Within DFT-PBEsol, ordered Si0.5Sn0.5 in P3m1, No. 156 is found to have a density of states within about 0.2 eV of the Fermi level of 0.175 states/eV per atom. wurtzite GaN in P63mc (+2% biaxial strain in the (0001) plane) was studied in Stillinger-Weber (force field), where its energy relative to the unstrained cell equals 11.54 meV/atom and its mean in-plane stress, positive in tension equals 7.906 GPa. Within DFT-PBEsol, AlB2-type ScB2 in P6/mmm, No. 191 (remark: without LO-TO splitting) is found to have a highest zone-center phonon of 762 cm-1. Within PBE+D3(BJ), ScB7N8 in Cm, No. 8 (remark: doubtful) is found to have a hole mass (harmonic mean over directions) of 1.654 m_e. ZrTaGe2 in Pmm2, No. 25 (-0.8% [010] uniaxial strain) was studied in DFT-PBEsol, where its calculated band gap equals 0.00 eV. strontiofluorite (SrF2) (+1% equibiaxial strain in (001)) was studied in PBE+D3(BJ), where its calculated smallest direct gap equals 6.845 eV. Within DFT-PBEsol, MgHgSe2 in Pm (+0.5% biaxial strain in the (001) plane) is found to have a lattice constant a of 6.027 Å, a lattice constant b of 4.321 Å, a lattice constant c of 12.74 Å, a density of 5.749 g/cm³, a mean distance to the nearest neighbour of 2.596 Å and a shortest distance from Mg to its first shell of neighbours of 2.572 Å. Within revPBE, MnCo3 in P4/mmm, No. 123 (-1% equibiaxial strain in (001)) is found to have a density of states within about 0.2 eV of the Fermi level of 0.854 states/eV per atom, a mean Fermi velocity of 2.597 10⁵ m/s, a spin polarisation near the Fermi level of -59.61 %, a largest spin moment on one atom of 3.283 μB, an energy relative to the unstrained cell of 1.697 meV/atom and a mean in-plane stress, positive in tension of -2.489 GPa. In experiments on unstrained Co0.75Mn0.25 (alloy, Fm-3m), the ordered moment is 0.6 μB (for Co, average moment). Within DFT-PBE, Li2NiAs2 in Cmcm, No. 63 is found to have a formation energy of -0.47 eV/atom. Within MACE-MPA-0 (machine-learned potential), Bi4O4SeTe in C2/m, No. 12 is found to have a lowest optical phonon at the zone centre (negative if imaginary) of 11.43 cm⁻¹. EuHfS3 in Pnma was studied in PBE+U, where its largest spin moment on one atom equals 6.720 μB. rhombohedral BiFeO3 (+3% [0001] uniaxial strain) was studied in DFT (r2SCAN) (remark: not the ground state), where its mean transverse strain equals -0.375 %. Within DFT-PBEsol, Hf2ZrTiO8 in C222, No. 21 (remark: doubtful) is found to have a hole mass (harmonic mean over directions) of 2.888 m_e. Within DFT-PBE, Nd3Mn6Al2 in I-42m, No. 121 (remark: 4f levels left out) is found to have a calculated gap between filled and empty bands at the mesh's k-points, which can be wider than the band gap (0 if under 0.1 eV) of 0.00 eV. Cu2CoMnO4 in I-4m2 was studied in DFT-PBEsol, where its density equals 6.761 g/cm³, its mean distance to the nearest neighbour equals 1.978 Å, its lattice constant a equals 4.058 Å, its lattice constant c equals 9.096 Å and its mean distance from the Cu site to its 6 nearest neighbours equals 2.235 Å. BaPbZr2O6 in P4/mmm, No. 123 (in the BaPbTi2O6 lattice) was studied in DFT-PBE, where its mean distance to the nearest neighbour equals 2.157 Å and its mean distance from the Zr site to its 6 nearest neighbours equals 1.996 Å. Zr3Mo2AlN6 in P3m1, No. 156 (ε = +3% along [0001], all other strain components zero) was studied in r2SCAN+SOC, where its density of states within about 0.4 eV of the Fermi level equals 0.338 states/eV per atom. Within SevenNet-l3i5 (machine-learned potential), YGaTl in P-62m, No. 189 is found to have a shear modulus (Hill average) of 11.58 GPa, a Young's modulus (Hill average) of 32.84 GPa, an elastic constant C11 of 82.61 GPa, an elastic constant C12 of 61.83 GPa, an elastic constant C13 of 57.27 GPa and an elastic constant C33 of 81.20 GPa. Within HSEsol, NaAlTe2 in I4/mcm, No. 140 (ε = +4.5% along [100], all other strain components zero) (remark: doubtful: the step to a band edge, which was taken from another method's bands, may not hold here) is found to have a calculated band gap of 2.04 eV. Within AM05, A15 Nb3Au is found to have a density of states within about 0.2 eV of the Fermi level of 1.392 states/eV per atom. ScGaO3 in P63/mmc, No. 194 was studied in DFT-PBE, where its calculated smallest direct gap equals 2.808 eV. Within RPBE+D3, ordered In0.75Ga0.25Sb in P3m1, No. 156 (+4.5% equibiaxial strain in (0001)) is found to have a calculated band gap of 0.00 eV. Within HSE06@PBE, Tl3Br2I in P-6m2, No. 187 (ε = +1% along [0001], all other strain components zero) is found to have a calculated band gap of 2.25 eV. Within rev-vdW-DF2, Sn2SbAuTe5 in P3m1, No. 156 is found to have a density of states within about 0.2 eV of the Fermi level of 0.611 states/eV per atom.